DFT results

| Compound | Symmetry | System | experiment | Method | Remark | Result |
|---|---|---|---|---|---|---|
| ordered Mg0.5Hg0.5O | C2/c | - | - | DFT (r2SCAN) | - | theoretical band gap 2.4 eV |
| Zn3Al2Te6 | R3 | - | - | r2SCAN+rVV10 | without LO-TO splitting | highest zone-center phonon frequency 318 cm⁻¹ |
| claudetite (As2O3) | - | - | highest zone-centre phonon 814 cm⁻¹ (Raman) | r2SCAN+rVV10 | without LO-TO splitting | highest zone-center phonon frequency 854 cm⁻¹ |
| LiBeAs | P4/nmm | electrons | - | r2SCAN + SOC | - | highest power factor over relaxation time (with a coefficient of at least 100 microvolt per K, 300 K) 4.4 ×10¹⁰ W/(m K² s) |
| Sr4BiNTe | I4mm | - | - | HSE06 + SOC | - | undoped carriers of each sign (600 K) 2.3e+15 per cm³; undoped carriers of each sign (900 K) 9.9e+16 per cm³ |
| Y2Zr2O7 | C2/m | - | - | DFT (r2SCAN) | - | electronic permittivity 3.54; ionic permittivity 7.21; refractive index 1.88; birefringence 0.058; reflectance below the gap 0.093; electronic polarisability 19.6 Å³ per formula unit |
| NbIrSn | F-43m | electrons | - | r2SCAN + SOC | The undoped crystal's own electrons and holes change the coefficient by 10 μV/K or more up to 10¹⁸ per cm³ at 900 K, and the second set's often at heavier doping and lower temperature too. Those values hang on the gap, and on giving electrons and holes the same relaxation time. HSE06 gives these bands a gap of 1.24 eV | Seebeck coefficient at 600 K (doping 1e+18 per cm³) -530 μV/K; Seebeck coefficient at 600 K (doping 1e+19 per cm³) -335 μV/K; Seebeck coefficient at 600 K (doping 1e+20 per cm³) -156 μV/K; Seebeck coefficient at 600 K (doping 1e+21 per cm³) -58 μV/K |
| In2TiO5 | Cmcm | - | - | DFT (r2SCAN) | - | formation energy -2.3 eV per atom |